At the the learned potential PET-MAD, at its own relaxed structure and not DFT's level, Be [P63/mmc, #194] shows a MLIP-relaxed volume of 8.12 A^3/atom, a formation energy ΔEf with structures relaxed and evaluated by a machine-learned interatomic potential of 0.089 eV per atom and a MLIP energy above competing phases (MLIP-relaxed structures) of 89 meV atom⁻¹.
According to the learned potential PET-MAD, at its own relaxed structure and not DFT's, Tc7GaN2 [P-6m2, #187] has a MLIP-relaxed volume of 12.55 A^3/atom, a formation energy ΔEf with structures relaxed and evaluated by a machine-learned interatomic potential of -0.095 eV per atom and a MLIP energy above competing phases (MLIP-relaxed structures) of 126 meV atom⁻¹.
At the the learned potential PET-MAD, at its own relaxed structure and not DFT's level, Nb12SnGe2Te [Fm-3] shows a MLIP-relaxed volume of 17.85 A^3/atom, a formation energy ΔEf with structures relaxed and evaluated by a machine-learned interatomic potential of -0.295 eV per atom and a MLIP energy above competing phases (MLIP-relaxed structures) of 23 meV atom⁻¹.
At the the learned potential PET-MAD, at its own relaxed structure and not DFT's level, ZnNbO2N [Cc, #9] shows a MLIP-relaxed volume of 11.24 A^3/atom, a formation energy ΔEf with structures relaxed and evaluated by a machine-learned interatomic potential of -1.768 eV per atom and a MLIP energy above competing phases (MLIP-relaxed structures) of 84 meV atom⁻¹.
At the the learned potential PET-MAD, at its own relaxed structure and not DFT's level, LiAl2Te4 [R-3m, #166] shows a MLIP-relaxed volume of 30.66 A^3/atom, a formation energy ΔEf with structures relaxed and evaluated by a machine-learned interatomic potential of -0.583 eV per atom and a MLIP energy above competing phases (MLIP-relaxed structures) of 125 meV atom⁻¹.
According to the learned potential PET-MAD, at its own relaxed structure and not DFT's, ZrTiSn [P63/mmc, #194] has a MLIP-relaxed volume of 20.17 A^3/atom, a formation energy ΔEf with structures relaxed and evaluated by a machine-learned interatomic potential of -0.504 eV per atom and a MLIP energy above competing phases (MLIP-relaxed structures) of 20 meV atom⁻¹.
According to the learned potential PET-MAD, at its own relaxed structure and not DFT's, AcSnF5 [Cm] has a MLIP-relaxed volume of 15.62 A^3/atom, a formation energy ΔEf with structures relaxed and evaluated by a machine-learned interatomic potential of -3.596 eV per atom and a MLIP energy above competing phases (MLIP-relaxed structures) of 65 meV atom⁻¹.
At the the learned potential PET-MAD, at its own relaxed structure and not DFT's level, KPdH4 [C2/c, #15] shows a MLIP-relaxed volume of 13.80 A^3/atom, a formation energy ΔEf with structures relaxed and evaluated by a machine-learned interatomic potential of -0.169 eV per atom and a MLIP energy above competing phases (MLIP-relaxed structures) of 67 meV atom⁻¹.
According to the learned potential PET-MAD, at its own relaxed structure and not DFT's, RuBe3 [Pm-3n, #223] has a MLIP-relaxed volume of 9.69 A^3/atom, a formation energy ΔEf with structures relaxed and evaluated by a machine-learned interatomic potential of -0.085 eV per atom and a MLIP energy above competing phases (MLIP-relaxed structures) of 286 meV atom⁻¹.
According to the learned potential PET-MAD, at its own relaxed structure and not DFT's, CaZnGaN [P4/nmm, #129] has a MLIP-relaxed volume of 16.35 A^3/atom, a formation energy ΔEf with structures relaxed and evaluated by a machine-learned interatomic potential of -0.574 eV per atom and a MLIP energy above competing phases (MLIP-relaxed structures) of 93 meV atom⁻¹.
At the the learned potential PET-MAD, at its own relaxed structure and not DFT's level, CsAsSe2 [Cm, #8] shows a MLIP-relaxed volume of 43.02 A^3/atom, a formation energy ΔEf with structures relaxed and evaluated by a machine-learned interatomic potential of -0.710 eV per atom and a MLIP energy above competing phases (MLIP-relaxed structures) of 51 meV atom⁻¹. As measured, CsAsSe2 (Pbca) has a volume of 34.04 Å³/atom (diffraction).
According to the learned potential PET-MAD, at its own relaxed structure and not DFT's, CaHfTaN3 [P3m1] has a MLIP-relaxed volume of 11.97 A^3/atom, a formation energy ΔEf with structures relaxed and evaluated by a machine-learned interatomic potential of -1.592 eV per atom and a MLIP energy above competing phases (MLIP-relaxed structures) of 60 meV atom⁻¹.